Simulation summary

ruthenium cobalt nickel silicide (RuCo2NiSi8) in C2/m, monoclinic
functional: GFN1-xTB (tight binding)
remark: without LO-TO splitting
highest phonon wavenumber at q = 0 (without LO–TO splitting): 379 cm⁻¹

Sr2ZrPbO6 in P4/mmm
functional: PBE
remark: without LO-TO splitting
highest phonon wavenumber at q = 0 (without LO–TO splitting): 748 cm⁻¹

ordered In0.5Ga0.5Se in R3m, rhombohedral
functional: optB88-vdW
remark: without LO-TO splitting
highest phonon wavenumber at q = 0 (without LO–TO splitting): 254 cm⁻¹

Al3InP4 in P-43m, -0.5% biaxial strain in the (001) plane
functional: GFN1-xTB (tight binding)
remark: without LO-TO splitting
highest phonon wavenumber at q = 0 (without LO–TO splitting): 365 cm⁻¹

HfSe2 in P21/c
functional: r²SCAN
remark: without LO-TO splitting
highest phonon wavenumber at q = 0 (without LO–TO splitting): 245 cm⁻¹

2H-SiC in P63mc, hexagonal, (0001) plane strained biaxially by +1.5%, remaining dimensions unchanged
functional: GFN1-xTB (tight binding)
remark: without LO-TO splitting
highest phonon wavenumber at q = 0 (without LO–TO splitting): 694 cm⁻¹
measured: unstrained SiC (3C (zinc blende), F-43m): highest zone-centre phonon = 797.5 cm⁻¹ (292 K, FTIR reflectance)

scandium indium aluminum nitride (ScInAlN3) in I4mm, tetragonal
functional: PBEsol
remark: without LO-TO splitting
highest phonon wavenumber at q = 0 (without LO–TO splitting): 705 cm⁻¹

SnGe2C3 in Imm2, orthorhombic
functional: PBEsol
remark: without LO-TO splitting
highest phonon wavenumber at q = 0 (without LO–TO splitting): 732 cm⁻¹

PdPtSe2 in P-3m1
functional: SevenNet-0 (machine-learned potential)
remark: without LO-TO splitting
highest phonon wavenumber at q = 0 (without LO–TO splitting): 138 cm⁻¹

2H-GaSb
functional: PBE
remark: without LO-TO splitting
highest phonon wavenumber at q = 0 (without LO–TO splitting): 213 cm⁻¹
measured: GaSb (F-43m): highest zone-centre phonon = 226 cm⁻¹ (by Raman scattering, on a bulk sample)

In3P2As in P3m1, -1.5% biaxial strain in the (0001) plane
functional: LDA
remark: without LO-TO splitting
highest phonon wavenumber at q = 0 (without LO–TO splitting): 334 cm⁻¹

gray As in R-3m, rhombohedral, uniaxially strained by +1.2% along [1-100]
functional: PBE+D4
remark: without LO-TO splitting
highest phonon wavenumber at q = 0 (without LO–TO splitting): 235 cm⁻¹
measured: unstrained As (R-3m): highest zone-centre phonon = 257 cm⁻¹ (A1g mode, crystalline As, Raman spectroscopy)